Calculated properties

HSE run on orthorhombic FH2K3 in No. 71 (remark: without LO-TO splitting) finished: highest-frequency Γ mode without LO–TO splitting = 698 cm^-1
HSE run on tetragonal intermetallic Ti4RuPd in No. 123, -3% biaxial strain in the (001) plane, other dimensions held finished: strain energy per atom = 37.81 meV atom⁻¹, average in-plane normal stress (+ tensile, − compressive) = -13.95 GPa
PBEsol+D3(BJ) run on tetragonal Cd2ZnSe3 (cadmium zinc selenide) in No. 119, at 1.5 GPa finished: calculated E_g^dir = 0.618 eV [measured: Cd2ZnSe3 (alloy, P63mc) at ambient pressure: band gap 1.99 eV (295 K, photoluminescence)]
HSE run on orthorhombic intermetallic Sc3Hf2AlRh6 in No. 71 finished: D(E) averaged from about 0.4 eV below to about 0.4 eV above E_F = 0.431 states/eV per atom
HSE run on tetragonal Hf2TiNbN (hafnium titanium niobium nitride) in No. 123 finished: formation energy per atom = -0.8 eV per atom
PBEsol+SOC run on orthorhombic intermetallic Mn3Ga2Al in No. 65, +4.5% shear strain between [010] and [001] finished: D(E) averaged from about 0.2 eV below to about 0.2 eV above E_F = 0.530 states/eV per atom, maximum atom-resolved spin moment = 2.553 Bohr magnetons, largest single-atom μ_orb (magnitude) = 0.023 Bohr magnetons
MS-PBEl run on Lu3ScC2Cl4 in Pm finished: calculated band gap = 1.0 eV
HSE run on Y6C2NO3 in C2/m, at 4 GPa finished: volume per atom = 14 Å3/atom
HSE run on B2 CoFe in No. 221, +2.4% biaxial strain in the (110) plane, other dimensions held finished: calculated band gap = 0.0 eV [measured: unstrained CoFe (phase not stated): band gap 0 eV (metallic, no gap)]
PBEsol+D3(BJ) run on tetragonal intermetallic In2SnPb in No. 119, -2% uniaxial strain along [010] (remark: doubtful) finished: avg. Fermi velocity v_F = 9.699 10⁵ m/s
r²SCAN+D3(BJ) run on I2Br in C2, +2% uniaxial strain along [010] finished: cell length a = 7.014 Å, b = 5.679 Å, lattice parameter c = 12.62 Å, density = 4.528 g cm⁻³, mean distance to the closest neighbouring atom = 2.760 Å, minimum first-shell distance around Br = 2.716 Å
MACE-MPA-0 (machine-learned potential) run on rhombohedral Pb4SnTe5 (lead tin telluride) in No. 166, -2% biaxial strain in the (0001) plane (remark: without LO-TO splitting) finished: highest-frequency Γ mode without LO–TO splitting = 142 cm^-1
AM05 run on monoclinic HfWTi2Si4 (hafnium tungsten titanium silicide) in No. 6 finished: calculated band gap = 0.0 eV
Stillinger-Weber (force field) run on rhombohedral Cd3ZnTe4 (cadmium zinc telluride) in No. 160 (remark: without LO-TO splitting) finished: highest-frequency Γ mode without LO–TO splitting = 261 cm^-1
GGA-PBEsol run on rhombohedral F6GeHg in No. 148 finished: volume per atom = 14 Å3/atom
r²SCAN+rVV10 run on monoclinic PbP (lead phosphide) in No. 12 finished: D(E) averaged from about 0.4 eV below to about 0.4 eV above E_F = 0.392 states/eV per atom